Crystal; Symmetry; Case; measured; Theory; Result
monoclinic ordered Si0.5Ge2.5N4; Pm, No. 6; -; -; r2SCAN; "lattice constant a 7.965 Å; cell length b 3.052 Å; c lattice constant 7.980 Å"
CuCrSe2; R3m; -; a = 3.676, c = 19.37 Å (rhombohedral); PBEsol; "lattice constant a 3.683 Å; c lattice constant 18.83 Å; ρ_calc 6.159 g/cm^3; average distance from each atom to its closest neighbor 2.388 Å; closest atom–atom distance 2.313 Å"
trigonal CN2Nb2Ta; P3m1, No. 156; substitutional Cl impurity at the C site, substituted fraction x = 1/4; -; PBE; "lattice constant a 3.006 Å; c lattice constant 8.784 Å; average distance from the dopant site to its 6 nearest neighbors 2.377 Å; atomic volume change ΔΩ/Ω_0 2.953 %"
monoclinic As2GaK2Na; C2/c, No. 15; -; -; r2SCAN; "lattice constant a 9.397 Å; cell length b 14.81 Å; c lattice constant 6.578 Å"
tetragonal InN4Sc2Y; I4/mmm, No. 139; substitutional Sn impurity at the Sc site, substituted fraction x = 1/8; -; PBE; "lattice constant a 4.706 Å; c lattice constant 9.288 Å; average distance from the dopant site to its 6 nearest neighbors 2.328 Å; atomic volume change ΔΩ/Ω_0 0.431 %"
cubic AlCuRu; F-43m, No. 216; substitutional Cd impurity at the Al site, substituted fraction x = 1/8; -; r2SCAN; "lattice constant a 5.659 Å; average distance from the dopant site to its 4 nearest neighbors 2.503 Å; atomic volume change ΔΩ/Ω_0 1.593 %"
Ba2SnTiO6; Fm-3m; Ta substituting for Sn, 1 in 4; -; r2SCAN; "lattice constant a 8.130 Å; average distance from the dopant site to its 6 nearest neighbors 2.017 Å; atomic volume change ΔΩ/Ω_0 -0.061 %"
trigonal AsGa3Sb2; P3m1, No. 156; -; -; PBE; "lattice constant a 4.292 Å; c lattice constant 10.50 Å; ρ_calc 5.228 g/cm^3; average distance from each atom to its closest neighbor 2.588 Å; closest atom–atom distance 2.492 Å"
NiSi; Pmmn; -; "a = 3.021 Å (synchrotron powder XRD, on the paper's own axes); NiSi (B31 (MnP type), Pnma): density 5.86 g/cm³"; PBEsol; "lattice constant a 2.966 Å; cell length b 3.261 Å; c lattice constant 4.677 Å; ρ_calc 6.371 g/cm^3; average distance from each atom to its closest neighbor 2.334 Å; closest atom–atom distance 2.334 Å"
ferroelectric LiNbO3; R3c; -; a = 5.15, c = 13.864 Å (single crystal, 298 K, congruent composition); PBE; "lattice constant a 5.186 Å; c lattice constant 14.00 Å"
tetragonal hafnium germanate; I41/a, No. 88; substitutional In impurity at the Ge site, substituted fraction x = 1/4; -; PBE; "lattice constant a 4.985 Å; c lattice constant 10.60 Å; average distance from the dopant site to its 4 nearest neighbors 2.052 Å; atomic volume change ΔΩ/Ω_0 4.021 %"
trigonal As2In3P; P3m1, No. 156; substitutional C impurity at the P site, substituted fraction x = 1/4; -; PBEsol; "lattice constant a 4.183 Å; c lattice constant 10.37 Å; average distance from the dopant site to its 4 nearest neighbors 2.227 Å; atomic volume change ΔΩ/Ω_0 -3.974 %"
trigonal Co2NiSi6; P-3m1, No. 164; -; -; r2SCAN; "lattice constant a 3.759 Å; c lattice constant 9.262 Å"
Pb3SnSeTe3; P4/mmm; Sb substituting for Pb (next to 1 Se and 5 Te), 1 in 12; -; PBE; "lattice constant a 4.555 Å; c lattice constant 12.81 Å; average distance from the dopant site to its 6 nearest neighbors 3.121 Å; atomic volume change ΔΩ/Ω_0 -0.374 %"
Ge3Si; P63mc; Al substituting for Ge (next to 1 Ge and 3 Si), under -1.6% of biaxial strain in the (0001) plane, 4.17% Al; -; PBEsol; "lattice constant a 3.903 Å; c lattice constant 13.15 Å; average distance from the dopant site to its 4 nearest neighbors 2.414 Å; atomic volume change ΔΩ/Ω_0 0.537 %"
HfO2; P-3m1; Se substituting for O, 1 in 18; -; PBE+D3(BJ); "lattice constant a 3.252 Å; c lattice constant 5.119 Å; average distance from the dopant site to its 3 nearest neighbors 2.652 Å; atomic volume change ΔΩ/Ω_0 12.14 %"
Ga2AlAsSb2; C2; -; -; r2SCAN; "lattice constant a 5.993 Å; cell length b 17.95 Å; c lattice constant 4.234 Å"
monoclinic CO6Si2; C2, No. 5; -; -; PBEsol; "lattice constant a 7.565 Å; cell length b 4.836 Å; c lattice constant 5.086 Å"
trigonal ordered MoS0.25Se1.75; P3m1, No. 156; -; -; PBE+D3(BJ); "lattice constant a 3.259 Å; c lattice constant 25.26 Å"
rhombohedral ordered Hf0.2Zr0.6Ti0.2N; R3m, No. 160; substitutional C impurity at the N site (site 1 of 5), 20% C doping; -; r2SCAN; "lattice constant a 3.214 Å; c lattice constant 39.12 Å; average distance from the dopant site to its 6 nearest neighbors 2.284 Å; atomic volume change ΔΩ/Ω_0 1.625 %"
YSc6N7; R-3m; O substituting for N (site 4 of 4), 4.76% O; -; r2SCAN; "lattice constant a 3.227 Å; c lattice constant 55.35 Å; average distance from the dopant site to its 6 nearest neighbors 2.316 Å; atomic volume change ΔΩ/Ω_0 -0.247 %"
monoclinic AlAs3Ga2; Cm, No. 8; substitutional Se impurity at the As site (next to 1 Al and 3 Ga), -1% biaxial strain in the (001) plane, 1/15 doping; -; PBEsol; "lattice constant a 7.012 Å; cell length b 11.91 Å; c lattice constant 3.973 Å; average distance from the dopant site to its 4 nearest neighbors 2.547 Å; atomic volume change ΔΩ/Ω_0 0.788 %"
tetragonal LMP; I-4, No. 82; -; -; PBEsol; "lattice constant a 4.828 Å; c lattice constant 7.444 Å"
Al2Ga2AsPSb2; Pm; -; -; PBE; "lattice constant a 7.256 Å; cell length b 4.189 Å; c lattice constant 7.271 Å; angle between the a and c axes of the conventional cell 109.3 °"